Calculated properties

r²SCAN gives Sr substituting for Ba in BaRh3Ge2 (space group P6/mmm) (1 in 6) a cell parameter a of 5.852 Å, a c lattice constant of 3.678 Å, an average distance from the impurity site to the 20 nearest atoms of 3.435 Å and a relative variation of the volume per atom of -0.615 %.
r2SCAN+SOC predicts that FePt$_2$Au (space group P4/mmm) has a computed band gap E$_g$ of 0.00 eV.
MACE-MPA-0 (machine-learned potential) predicts that a neutral Sc-on-In antisite (site 3 of 3) in Sc2In3AlN6 (space group Pmm2) (48-atom cell, from the pure elements) has a formation energy E$_f$ of -4.58 eV.
HSE gives L21 NbCo$_2$Al (110) (film 4.2 angstroms in thickness) a mean density of states in a window of roughly ±0.2 eV centred on E$_F$ of 0.209 states/eV per atom, a spin polarisation in the vicinity of the Fermi level of 6.67 % and a maximum spin magnetic moment on a single atom of 1.539 Bohr magnetons.
HSE gives a sheet of Co2TeO3Cl2 (space group P21/m) (1 layer) an electron affinity χ of 4.74 eV.
GGA-PBEsol gives D03 Fe$_3$Ge a mean density of states in a window of roughly ±0.4 eV centred on E$_F$ of 0.882 states/eV per atom, a spin polarisation in the vicinity of the Fermi level of 1.10 % and a maximum spin magnetic moment on a single atom of 2.567 Bohr magnetons. Experiment gives Fe3Ge (Pm-3m) an ordered moment of 2.2 μB (for Fe, magnetization and Mossbauer spectroscopy).
SG4 predicts that Ga$_4$As$_2$PBi (space group P$\bar{4}$2m) has an isotropic shear modulus μ (Hill approximation) of 33.42 GPa, a Young's modulus (Voigt–Reuss–Hill average) of 85.24 GPa, a highest zone-center phonon frequency of the computed cell of 312.7 cm-1, an enthalpy of mixing ΔH$_{mix}$ from the P$\bar{4}$3m end members Ga$_4$As$_3$Bi and Ga$_4$P$_3$Bi of 2.637 meV atom⁻¹, a Poisson's ratio from the Hill-averaged bulk and shear moduli of 0.275 and a polycrystalline P-wave velocity of 4.306 km/s.
GGA-PBEsol predicts that $\mathrm{Zn_{As}}$ in orthorhombic Cu$_3$AsS$_4$ (on 1 of 4 sublattice sites) has a mean density of states in a window of roughly ±0.4 eV centred on E$_F$ of 0.410 states/eV per atom.
vdW-DF gives La8Zn (space group I4/mmm) (remark: doubtful: it includes the strain energy of another functional's geometry) a formation energy of 0.03 eV atom⁻¹.
LDA predicts that a neutral Mg-on-Te antisite (site 4 of 4) in Mg2Zn5Te7 (space group Imm2) (28-atom cell, from the pure elements) (remark: doubtful: it includes the strain energy of another functional's geometry) has a formation energy E$_f$ of 3.45 eV.
rev-vdW-DF2 gives a sheet of Sc2Sb2Se3Te3 (space group Cm) (2 layers) (remark: doubtful: the gap is so narrow that the bands may be crossed or inverted) a computed band gap E$_g$ of 0.10 eV.
GGA-PBEsol gives BaWN$_3$ (010) (space group C2/m) (film 3.9 angstroms in thickness) a computed band gap E$_g$ of 0.78 eV.
WC gives Cu$_2$SiSeTe$_2$ (010) (space group Cmc2$_1$) (film 10.5 angstroms in thickness) an electron affinity χ of 4.55 eV.
r²SCAN predicts that Po substituting for Te in Ag2TeS2Se (space group Cc) (1 in 8) has a cell parameter a of 6.987 Å, a b-axis lattice constant of 11.79 Å, a c lattice constant of 7.994 Å, an average distance from the impurity site to the 3 nearest atoms of 2.542 Å and a relative variation of the volume per atom of 0.075 %.
r2SCAN+rVV10 predicts that a neutral Li vacancy in Cs2LiBi (space group Cmcm) (32-atom cell, from the pure elements) has a formation energy E$_f$ of 1.54 eV.
HSE gives $\mathrm{V_{Zn}}^{0}$ in CdZn$_2$STe$_2$ (space group C222) (24-atom host supercell, chemical potentials taken from the elemental phases) (remark: doubtful: it includes the strain energy of another functional's geometry) a formation energy E$_f$ of 2.52 eV.